DFT results

## Rb2NaAlCl6 [Fm-3m, cubic]
HSE06 results
calculated bandgap: 5.6 eV

## Ti4CdAg [P4/mmm]
HSE06 results
near-Fermi-level density of states (DOS, window half-width ≈ 0.2 eV): 0.440 states/eV per atom

## TiMn$_2$Ga [Fm$\bar{3}$m]
MACE-MPA-0 (machine-learned potential) results
remark: without LO-TO splitting
maximum zone-center phonon frequency (no LO-TO splitting): 246 cm-1

## hexagonal gallium phosphide, +1.6% uniaxial strain along [11-20], other dimensions held
HSE06 results
calculated bandgap: 2.0 eV
lab value: GaP (wurtzite, P63mc): band gap = 2.13 eV (nanostructure, 4 K)

## ordered Cd$_{0.2}$Hg$_{0.2}$Zn$_{0.6}$S [R3m]
Stillinger-Weber (force field) results
B$_0$: 84 GPa

## TaPd$_6$Al [P4/mmm]
MACE-MPA-0 (machine-learned potential) results
lowest zone-center optical phonon frequency (negative if imaginary): 97.42 cm-1

## ordered Ga$_{0.25}$Al$_{0.75}$As$_{0.25}$Sb$_{0.75}$ [Amm2], at 1 GPa
r2SCAN results
calculated smallest valence-to-conduction band gap at the same k-point: 0.217 eV

## ThTeF$_2$ [Pmmn]
LDA results
remark: doubtful
electron band mass: 1.83 m_e

## AgSc$_2$AsSe$_2$ [I$\bar{4}$m2]
PBEsol results
elastic constant C$_{13}$: 52.26 GPa
elastic constant C$_{33}$: 54.89 GPa
elastic constant C$_{44}$: 7.24 GPa
Poisson's ratio ν$_H$ in the Hill approximation: 0.444
longitudinal wave speed c$_L$ in a polycrystal: 3.812 km s⁻¹
v$_t$ (polycrystal): 1.211 km s⁻¹

## V5Pt [Cmmm]
PBEsol results
cell volume per atom: 13 A^3/atom

## Ba$_2$SrO$_3$ [Immm]
PBEsol results
B$_0$: 81 GPa

## Rb$_2$KBr$_3$ [P$\bar{3}$m1]
PBEsol results
E$_{form}$: -1.9 eV/atom